Simulation summary

1. Al₂Co₂Si (P3̄m1, #164): r²SCAN volume 12.7 Å³ per atom
2. Nb₂HgO₆ (Pbcn, #60): r²SCAN volume 12.9 Å³ per atom
3. AlAgSi₂P₄ (I4̄2m, #121): HSE06+D3 volume 18.9 Å³ per atom
4. CaIn2S4 (Fd-3m): HSEsol volume 24.1 Å³ per atom [experimental value: volume = 22.33 Å³/atom (diffraction)]